* NaLaHf2O6 (P4/mmm): DFT (r2SCAN) density 7.552 g/cm³, mean distance to the nearest neighbour 2.192 Å, lattice constant a 4.052 Å, lattice constant c 8.233 Å, mean distance from the Hf site to its 6 nearest neighbours 2.050 Å
* NbC (columbium carbide) (P-6m2), uniaxial strain ∥ [0001]: +1.6%, transverse dimensions constant: DFT (r2SCAN) density of states within about 0.2 eV of the Fermi level 0.808 states/eV per atom, mean Fermi velocity 3.677 10⁵ m/s, energy relative to the unstrained cell 5.935 meV/atom, uniaxial stress, positive in tension 10.63 GPa
* CoNiSi4 (Pmmn), (100)-plane biaxial strain: -1.5%: DFT (r2SCAN) lattice constant a 3.808 Å, lattice constant b 5.263 Å, lattice constant c 7.423 Å, density 5.134 g/cm³, mean distance to the nearest neighbour 2.267 Å, shortest distance from Co to its first shell of neighbours 2.251 Å
* Mo2Se3Te (Cm): rVV10 bulk modulus 42 GPa
* BiGaO2S (P4mm): PBEsol+D3(BJ) volume 15.8 Å³ per atom
* Hf2PtNiSi4 (Pm), (001)-plane biaxial strain: -1.5%: PET-OMat-S (machine-learned potential) volume 14.9 Å³ per atom
* chalcopyrite silver thioaluminate, applied [110]–[001] shear of +4.5%: DD-RSH-CAM (remark: doubtful: differences from other cells or methods may come from unequal k-meshes, smearings or other settings) computed band gap 3.64 eV [measured: unstrained AgAlS2 (I-42d): band gap = 3.13 eV (single crystal, room-temperature gap)]
* NbMoCu3Al3 (Pmm2), uniaxial strain ∥ [001]: +2.4%, transverse dimensions constant: hybrid DFT (HSE06) density of states within about 0.2 eV of the Fermi level 0.358 states/eV per atom
* Sn3Ge12C (P3m1): DFT (r2SCAN) density of states within about 0.4 eV of the Fermi level 0.124 states/eV per atom
* Ti3ZrO8 (P-42m): SevenNet-0 (machine-learned potential) volume 10.4 Å³ per atom
* ZnTe (R-3m): DFT (LDA) elastic constant C13 13.96 GPa, elastic constant C33 41.20 GPa, elastic constant C44 11.33 GPa, Poisson's ratio (Hill average) 0.271 [measured: ZnTe (F-43m): Poisson's ratio = 0.31]
* In6PBi2Sb3 (Cm): vdW-DF-cx density of states within about 0.4 eV of the Fermi level 0.101 states/eV per atom